compound; space group; system; method; remark; result; expt.
BeTe (beryllium telluride); #136; Bi-for-Te substitution, 1 in 16; r2SCAN meta-GGA; -; "lattice constant a 6.872 Å; lattice constant c 4.033 Å; mean distance from the doped site to its 4 nearest neighbours 2.505 Å; change in volume per atom 0.201 %"; -
TaVPd6; P4/mmm; -; r2SCAN meta-GGA; -; "lattice constant a 5.569 Å; lattice constant c 3.877 Å"; -
Ru4Cu3Al7; P4/mmm; Ga substituting for Al (site 3 of 4), 7.14% Ga; r2SCAN meta-GGA; -; "lattice constant a 3.045 Å; lattice constant c 19.87 Å; mean distance from the doped site to its 14 nearest neighbours 2.748 Å; change in volume per atom -0.028 %"; -
YCu6O8Cl; #225; Ni-for-Cu substitution, 1 in 12; r2SCAN meta-GGA; -; "lattice constant a 9.154 Å; mean distance from the doped site to its 4 nearest neighbours 1.856 Å; change in volume per atom -0.550 %"; -
ZrSnS3Se; #31; -; r2SCAN+D3(BJ); -; "lattice constant a 3.700 Å; lattice constant b 6.508 Å; lattice constant c 11.99 Å"; -
InAl3As3Sb; #8; -; HSE06 hybrid DFT; -; "lattice constant a 7.211 Å; lattice constant b 4.167 Å; lattice constant c 13.73 Å; density 4.366 g/cm³; mean distance to the nearest neighbour 2.512 Å; mean distance from Sb to its 4 nearest neighbours 2.621 Å"; -
Ti2Fe2RhPtAl2; #115; Si-for-Al substitution, 1 in 8; DFT (PBEsol); -; "lattice constant a 4.184 Å; lattice constant c 5.986 Å; mean distance from the doped site to its 8 nearest neighbours 2.539 Å; change in volume per atom -0.265 %"; -
NbMoSe4; Cm; -; r2SCAN+D3(BJ); -; "lattice constant a 5.862 Å; lattice constant b 3.385 Å; lattice constant c 12.89 Å; density 6.630 g/cm³; mean distance to the nearest neighbour 2.560 Å; mean distance from Mo to its 6 nearest neighbours 2.543 Å"; -
InGaS2; #140; Si-for-Ga substitution, 1 in 8; r2SCAN meta-GGA; -; "lattice constant a 7.994 Å; lattice constant c 5.930 Å; mean distance from the doped site to its 4 nearest neighbours 2.144 Å; change in volume per atom 3.031 %"; -
rhombohedral bismuth iron oxide; #161; -; HSE06 hybrid DFT; -; "lattice constant a 5.577 Å; lattice constant c 13.98 Å"; a = 5.58, c = 13.874 Å (rhombohedral R3c, powder, XRD Rietveld)
LuB2C; Pbam; -; r2SCAN meta-GGA; -; "lattice constant a 6.667 Å; lattice constant b 6.768 Å; lattice constant c 3.576 Å; density 8.587 g/cm³; mean distance to the nearest neighbour 1.827 Å; shortest distance between two atoms 1.593 Å"; a = 6.743 Å (single-crystal and powder X-ray diffraction, on the paper's own axes)
Ga2Al; #123; Ge-for-Ga substitution, 1 in 36; r2SCAN meta-GGA; -; "lattice constant a 2.893 Å; lattice constant c 6.340 Å; mean distance from the doped site to its 9 nearest neighbours 2.809 Å; change in volume per atom -0.009 %"; -
elpasolite Cs2KCuF6; -; O-for-F substitution, 1 in 24; r2SCAN meta-GGA; -; "lattice constant a 8.957 Å; mean distance from the doped site to its nearest neighbour 1.868 Å; change in volume per atom 0.336 %"; -
Zr2PdZn2; #127; -; r2SCAN meta-GGA; -; "lattice constant a 6.734 Å; lattice constant c 3.900 Å"; -
orthorhombic InS; Pnnm; -; DFT (PBEsol); -; "lattice constant a 4.387 Å; lattice constant b 10.67 Å; lattice constant c 3.949 Å; density 5.276 g/cm³; mean distance to the nearest neighbour 2.516 Å; mean distance from In to its 4 nearest neighbours 2.609 Å"; a = 4.443, b = 10.642, c = 3.94 Å (diffraction, on the paper's own axes), density 5.2 g/cm³ (orthorhombic, 298 K)
Ga5Al3As2Sb6; #6; -; r2SCAN meta-GGA; -; "lattice constant a 7.353 Å; lattice constant b 4.261 Å; lattice constant c 14.02 Å"; -
Pd3S4; #227; Cl-for-S substitution, 1 in 32; r2SCAN meta-GGA; -; "lattice constant a 10.06 Å; mean distance from the doped site to its 4 nearest neighbours 2.565 Å; change in volume per atom 0.454 %"; -
Ti3AlC; #166; -; r2SCAN meta-GGA; -; "lattice constant a 5.894 Å; lattice constant c 7.216 Å"; -
Mg3Sc4Se8; #12; Mn-for-Mg substitution (site 1 of 2), 1 in 6; DFT (PBEsol); -; "lattice constant a 10.76 Å; lattice constant b 10.75 Å; lattice constant c 7.612 Å; mean distance from the doped site to its 6 nearest neighbours 2.674 Å; change in volume per atom -0.601 %"; -
Sr2NiCu3Si2; #156; -; r2SCAN meta-GGA; -; "lattice constant a 4.094 Å; lattice constant c 10.58 Å; density 5.196 g/cm³; mean distance to the nearest neighbour 2.534 Å; shortest distance between two atoms 2.375 Å"; -
LaPtBi; P63mc; -; r2SCAN meta-GGA; -; "lattice constant a 4.712 Å; lattice constant c 8.298 Å"; -
Mn4Fe2GeSi; P-4m2; -; DFT (PBEsol); doubtful; "lattice constant a 3.959 Å; lattice constant c 5.610 Å; density 8.159 g/cm³; mean distance to the nearest neighbour 2.419 Å; mean distance from Ge to its 8 nearest neighbours 2.441 Å"; -
PtCuAl6; #123; -; r2SCAN meta-GGA; -; "lattice constant a 3.951 Å; lattice constant c 7.635 Å"; -
Be2Zn2STe3; P-4m2; In substituting for Be, 1 in 8; r2SCAN meta-GGA; -; "lattice constant a 4.102 Å; lattice constant c 11.47 Å; mean distance from the doped site to its 4 nearest neighbours 2.754 Å; change in volume per atom 3.753 %"; -
SrMnNiGe2; #119; -; r2SCAN meta-GGA; -; "lattice constant a 4.208 Å; lattice constant c 10.60 Å"; -
CaSnN2; #166; -; r2SCAN meta-GGA; -; "lattice constant a 3.314 Å; density 5.903 g/cm³; mean distance to the nearest neighbour 2.312 Å; mean distance from Sn to its 6 nearest neighbours 2.259 Å"; -
YSc3In4N8; R3m; O substituting for N (site 2 of 8), 12.5% O; r2SCAN meta-GGA; -; "lattice constant a 3.290 Å; lattice constant c 64.31 Å; mean distance from the doped site to its 6 nearest neighbours 2.400 Å; change in volume per atom 1.298 %"; -
Fr3MnO4; #44; -; r2SCAN meta-GGA; -; "lattice constant a 6.441 Å; lattice constant b 8.995 Å; lattice constant c 6.876 Å"; -
PdSe2 (palladium diselenide); -; (11-20) film, about 8 Å thick; DFT (PBEsol); -; "lattice constant a 4.721 Å; lattice constant b 6.494 Å; mean distance to the nearest neighbour 2.479 Å; height between the outermost atoms 6.039 Å"; -
NaCl; Immm; S substituting for Cl, under +0.75% of biaxial strain in the (110) plane, 1 in 16; DFT (PBEsol); -; "lattice constant a 3.965 Å; lattice constant b 3.997 Å; lattice constant c 5.653 Å; mean distance from the doped site to its 6 nearest neighbours 2.855 Å; change in volume per atom 0.997 %"; -
Nb3Au; #223; Mo-for-Au substitution, 1 in 8; r2SCAN meta-GGA; -; "lattice constant a 5.217 Å; mean distance from the doped site to its 12 nearest neighbours 2.885 Å; change in volume per atom 0.017 %"; -
PdNiGe; P4/nmm; In substituting for Ni, 1 in 8; r2SCAN meta-GGA; -; "lattice constant a 3.680 Å; lattice constant c 6.255 Å; mean distance from the doped site to its 8 nearest neighbours 2.647 Å; change in volume per atom 4.633 %"; -